Calculated properties

Calculations on BaSrPI (R3m, no. 160) with HSE06@PBE yield a calculated smallest direct gap of 2.138 eV.
With DFT (LDA), we obtain for MoSeTe (R3m) a calculated smallest direct gap of 1.285 eV.
Calculations on HfSnS2Se2 (Pm, no. 6) with HSEsol (remark: doubtful: the gap is so narrow that the bands may be crossed or inverted) yield a calculated smallest direct gap of 1.052 eV.
Calculations on SiGe (Ama2, no. 40) with DFT (LDA) yield a calculated smallest direct gap of 0.343 eV.
Calculations on a (0001)-oriented film of indium oxide (around 10 angstroms thick, outermost indium swapped out for yttrium) with DFT (PBE) yield a calculated smallest direct gap of 1.972 eV.
Calculations on In3AlAs4 (Cm) with revTPSS yield a calculated smallest direct gap of 0.529 eV.
With HSE06@PBE, we obtain for the In4P3As (0 1 0) surface (Cm, no. 8) (6.3-Å-thick slab) a calculated smallest direct gap of 1.894 eV.
Calculations on the Sc2InAlN4 (11-20) surface (R-3m, no. 166) (6.3-Å-thick slab) with PBE0 yield a calculated smallest direct gap of 2.352 eV.
Calculations on a 2D sheet of Bi2TeSe2 (C2/m, no. 12) (2L) with hybrid DFT (HSE06) yield a calculated smallest direct gap of 0.907 eV. When bulk Bi2TeSe2 (alloy, R-3m) is measured, the band gap is 0.25 eV (ARPES at 10-80 K).
With HSE06@PBE, we obtain for the (11-20) surface of Cd2SeTe (R3m) (8.9 Å film) a calculated smallest direct gap of 2.045 eV.
With DFT (r2SCAN), we obtain for hexagonal GeSb2Te4 (R-3m) a calculated smallest direct gap of 0.239 eV.
Calculations on the sodium oxide (1 1 1) surface (Fm-3m, no. 225) (16.0-Å-thick slab) with DFT (PBE) yield a calculated smallest direct gap of 1.740 eV.
Calculations on the GeSiO4 (1 1 0) surface (C2221, no. 20) (10.2-Å-thick slab) with HSE06@PBE yield a calculated smallest direct gap of 5.923 eV.
With revPBE, we obtain for the Sc2GaN3 (0 1 0) surface (Immm, no. 71) (4.5-Å-thick slab) a calculated smallest direct gap of 1.438 eV.
With PBE0@PBE, we obtain for the theta-alumina (1 0 0) surface (C2/m, no. 12) (11.6-Å-thick slab) a calculated smallest direct gap of 6.957 eV. In the lab, bulk Al2O3 (α (sapphire), R-3c) shows a band gap of 8.8 eV.
With DFT (PBEsol), we obtain for calcium fluoride (Fm-3m, no. 225) a calculated smallest direct gap of 7.436 eV. In experiments on CaF2 (Fm-3m), the smallest direct gap is 11.7 eV (fluorite, single crystal, Γ15-Γ1 interband transition, above exciton peak, reflection spectra).